Simulation summary

Crystal; Space group; measured; Functional; Result
tungsten tantalum silicide W₂TaSi₃; Cm; -; PET-OMAD-S (machine-learned potential); "shear modulus (Hill average) 118.7 GPa; Young's modulus (Hill average) 300.8 GPa; Poisson's ratio (Hill average) 0.267; longitudinal speed of sound in a polycrystal 5.592 km/s; transverse speed of sound in a polycrystal 3.153 km/s; elastic Debye temperature 426.6 K"
CSi₃; P4̄m2; -; PET-MAD-S 1.6 (machine-learned potential); "shear modulus (Hill average) 78.48 GPa; Young's modulus (Hill average) 195.1 GPa; elastic constant C11 183.8 GPa; elastic constant C12 68.50 GPa; elastic constant C13 98.82 GPa; elastic constant C33 273.4 GPa"
hafnium tantalum oxide HfTaO₄; Cmmm; -; MACE-MPA-0 (machine-learned potential); "shear modulus (Hill average) 63.85 GPa; Young's modulus (Hill average) 174.8 GPa; energy relative to the R-3m structure -86.02 meV/atom; Poisson's ratio (Hill average) 0.369; longitudinal speed of sound in a polycrystal 5.699 km/s; transverse speed of sound in a polycrystal 2.595 km/s"
rock-salt LaS; Fm3̄m; -; PET-OMAD-S (machine-learned potential); "shear modulus (Hill average) 29.39 GPa; Young's modulus (Hill average) 80.43 GPa; elastic constant C11 200.2 GPa; elastic constant C12 52.49 GPa; elastic constant C44 14.07 GPa; Poisson's ratio (Hill average) 0.368"
zinc-blende InP; F-43m; shear modulus = 34 GPa, Young's modulus = 92 GPa (zincblende, single crystal, 300 K, any direction within (111) plane, derived from measured elastic constants, ultrasound velocity), C11 = 102.2 GPa (zinc blende, 300 K), C12 = 58 GPa (cubic, single crystal, 298 K), C44 = 46 GPa (cubic ZnS structure); GGA-PBEsol; "shear modulus (Hill average) 32.36 GPa; Young's modulus (Hill average) 83.57 GPa; elastic constant C11 94.50 GPa; elastic constant C12 52.75 GPa; elastic constant C44 43.42 GPa"
lanthanum yttrium aluminum oxide La₂YAlO₆; C2/m; -; SevenNet-0 (machine-learned potential); "shear modulus (Hill average) 46.49 GPa; Young's modulus (Hill average) 126.0 GPa; Poisson's ratio (Hill average) 0.355; longitudinal speed of sound in a polycrystal 5.845 km/s; transverse speed of sound in a polycrystal 2.769 km/s; elastic Debye temperature 390.4 K"
Sn₂CSiO₈; Cmmm; -; MACE-MPA-0 (machine-learned potential); "shear modulus (Hill average) 43.55 GPa; Young's modulus (Hill average) 113.4 GPa"
α-Ga₂O₃; R3̄c; "Ga2O3 (R-3c): Young's modulus = 283.4 GPa (film, (0001) face, nanoindentation); Ga2O3 (β, C2/m): shear modulus = 88 GPa (Voigt average from measured single-crystal stiffnesses)"; GFN1-xTB (tight binding); "shear modulus (Hill average) 24.72 GPa; Young's modulus (Hill average) 69.97 GPa; energy relative to the C2/m structure 115.8 meV/atom"
InGaSe2; R3m; -; DFT-LDA; "shear modulus (Hill average) 18.02 GPa; Young's modulus (Hill average) 45.17 GPa; elastic constant C11 84.78 GPa; elastic constant C12 25.04 GPa; elastic constant C13 13.39 GPa"
nickel cadmium sulfide Ni₃Cd₃S₄; Pm; -; PET-OMat-S (machine-learned potential); "shear modulus (Hill average) 14.84 GPa; Young's modulus (Hill average) 40.62 GPa; Poisson's ratio (Hill average) 0.368; longitudinal speed of sound in a polycrystal 3.687 km/s; transverse speed of sound in a polycrystal 1.683 km/s; elastic Debye temperature 206.9 K"
ZnSiN2; P3m1; -; GGA-PBEsol; "shear modulus (Hill average) 94.31 GPa; Young's modulus (Hill average) 241.5 GPa; elastic constant C11 319.3 GPa; elastic constant C12 125.3 GPa; elastic constant C13 90.83 GPa"
copper indium aluminum oxide Cu₃In₂AlO₆; C2/m; -; SevenNet-0 (machine-learned potential); "shear modulus (Hill average) 36.53 GPa; Young's modulus (Hill average) 100.5 GPa; Poisson's ratio (Hill average) 0.376; longitudinal speed of sound in a polycrystal 5.629 km/s; transverse speed of sound in a polycrystal 2.506 km/s; elastic Debye temperature 358.7 K"